[GGA-PBE] defect chalcopyrite Al2CdTe4 [I-4, #82], -1% uniaxial strain along [100]: lattice constant c = 11.99 Å, density = 4.788 g/cm³, mean distance to the nearest neighbour = 2.689 Å, shortest distance from Cd to its first shell of neighbours = 2.870 Å, longest distance from Cd to its first shell of neighbours = 2.870 Å, mean transverse strain = 0.293 %; vs experimental value: unstrained Al2CdTe4 (defect chalcopyrite (uncertain), I-4): a = 6.011, c = 12.21 Å (298 K); unstrained Al2CdTe4 (defect chalcopyrite, I-4): density = 5.1 g/cm³ (structure assignment uncertain)
[GGA-PBE] Co3Ti3Ge2Si [P-62m, #189], -0.5% biaxial strain in the (0001) plane: magnetic moment = 0.06 μB per atom
[GGA-PBEsol] MoWO6 [P4mm, #99]: volume = 13.9 Å³ per atom
[TPSS] Mn6InGaC2 [P4/mmm], +3% biaxial strain in the (001) plane: theoretical band gap = 0.00 eV
[GGA-PBE] NbZrHf2S8 [P-3m1, #164], -3% biaxial strain in the (0001) plane, other dimensions held: density of states within about 0.4 eV of the Fermi level = 0.198 states/eV per atom
[GGA-PBEsol] TiSi3O8 [P3m1]: volume = 18.7 Å³ per atom
[MACE-MPA-0 (machine-learned potential)] TiTa2C2Si [I4mm, #107]: volume = 13.5 Å³ per atom
[PET-MAD-S 1.6 (machine-learned potential)] rock-salt TiN [Fm-3m, #225]: volume = 9.5 Å³ per atom; vs experimental value: volume = 9.49 Å³/atom (diffraction)
[GGA-PBE] Cd2Rb4CS2 [P4/mmm, #123]: formation energy = 0.07 eV per atom
[DFT-LDA] hexagonal CdSe, +1.5% uniaxial strain along [11-20]: lowest optical phonon at the zone centre (negative if imaginary) = 29.89 cm⁻¹
[r2SCAN meta-GGA] Nb [Im-3m, #229], at 12 GPa: volume = 16.9 Å³ per atom; vs experimental value: Nb (Im-3m) at ambient pressure: volume = 18.07 Å³/atom (diffraction)
[GFN1-xTB (tight binding)] Si8C3Ge5 [Pm], at 4 GPa: volume = 17.8 Å³ per atom
[PBE0] Na2Cs3Br5 [I4/mmm, #139]: theoretical smallest direct gap = 5.465 eV
[WC] Mg3Pb2As2O2 [I4/mmm, #139]: volume = 18.6 Å³ per atom
[EAM (force field)] Al2NiAg [R3m] (remark: doubtful: it relaxed to a cell whose proportions differ from the given one's by over 8%): shear modulus (Hill average) = 36.15 GPa, Young's modulus (Hill average) = 97.47 GPa, elastic constant C11 = 168.0 GPa, elastic constant C12 = 86.83 GPa, elastic constant C13 = 74.73 GPa, elastic constant C33 = 155.8 GPa
[r2SCAN meta-GGA] SnGeSSe [R3m, #160]: lattice constant a = 3.979 Å, lattice constant c = 21.62 Å, density = 5.082 g/cm³, mean distance to the nearest neighbour = 2.673 Å
[DFT-LDA] PdCoGe2 [Pmn21, #31], +1.5% uniaxial strain along [100]: density of states within about 0.2 eV of the Fermi level = 0.378 states/eV per atom, energy relative to the unstrained cell = 0.478 meV/atom, uniaxial stress, positive in tension = 0.944 GPa
[GGA-PBE] VWN2 [Imm2]: formation energy = -0.73 eV per atom
[PBE0@PBE] Sn2SSe, nanosheet: theoretical smallest direct gap = 1.852 eV
[r2SCAN meta-GGA] AuCu3-type In3Y: volume = 24.6 Å³ per atom; vs experimental value: volume = 24.33 Å³/atom (diffraction)
[PET-OMat-S (machine-learned potential)] WMoC [Pna21]: formation energy = -0.13 eV per atom
[r2SCAN+D3(BJ)] InSb [I-4m2], on the lattice of GaSb: theoretical band gap = 0.00 eV; vs experimental value: unstrained InSb (sphalerite, F-43m): band gap = 0.18 eV (at Γ)
[HSE06@PBE] Al5InP6 [Cm, #8]: theoretical band gap = 2.52 eV
[HSE06 hybrid DFT] KNbO3 [Pm-3m]: theoretical band gap = 2.77 eV